Simulation summary

We ran PBE on the (100) surface of RuGeS (Pmn21) (5.9 Å film) and found that its ionization energy is 4.57 eV.
We ran PBE on cuprite Cu2O(111) (9.8 Å thin film) and found that its ionization energy is 4.89 eV. Experimentally, the (111) surface of Cu2O (Pn-3m) has an ionisation energy of 5.54 eV (cuprite, simple cubic, (111) face, 300 K, photoemission with 6 eV laser light).
We ran HSE06@PBE on the (110) surface of BeZnO2 (I-42d) (7.6 Å film) and found that its ionization energy is 7.68 eV.
We ran LDA on a freestanding sheet of ordered W0.5Mo0.5S1.25Se0.75 (remark: doubtful) and found that its ionization energy is 5.60 eV.
We ran LDA on monoclinic As1 Li1 Se2(110) (C2/m) (5.4 Å thin film) and found that its ionization energy is 5.36 eV.
We ran optB88-vdW on rhombohedral O3 Rh2(0001) (R-3c) (4.6 Å thin film) and found that its ionization energy is 5.05 eV.
When wurtzite AlP(11-20) (P63mc) (11.7 Å thin film) is calculated with LDA, the ionization energy is 5.82 eV.
When a freestanding sheet of rhombohedral In1 Te1 (R3m) (1 ML) is calculated with vdW-DF, the ionization energy is 5.42 eV.
When a (110) film of InAs (about 13 Å thick, with Sb for the outermost As) is calculated with RPBE, the ionization energy is 4.45 eV.
We ran PBE on orthorhombic O3 Sb2(001) (Pccn) (5.4 Å thin film) and found that its ionization energy is 5.70 eV.
We ran PBE+U on monoclinic Co1 Fe1 Li2 O4(010) (C2/m) (4.2 Å thin film) and found that its ionization energy is 4.45 eV.
When the (100) surface of InI (Cmcm) (4.7 Å film) is calculated with PBE0@PBE, the ionization energy is 6.14 eV.
When a sheet of Bi3SbSeTe5 (Cm) (2 layers) is calculated with optB88-vdW (remark: doubtful), the ionization energy is 4.91 eV.
We ran r²SCAN on the (001) face of altaite (PbTe) (9.8 Å thin film) and found that its ionization energy is 4.75 eV. Experiment gives PbTe (Fm-3m) an ionisation energy of 5 eV (sum of gap and electron affinity).
We ran HSE06@PBE on the (11-20) surface of CuPt-ordered Ga2PAs (R3m) (6.0 Å film) and found that its ionization energy is 5.58 eV.
When a (100) thin film of Ba2 O6 Pb1 Sn1 (roughly 9 angstroms thick) is calculated with PBEsol+D3(BJ), the ionization energy is 5.93 eV.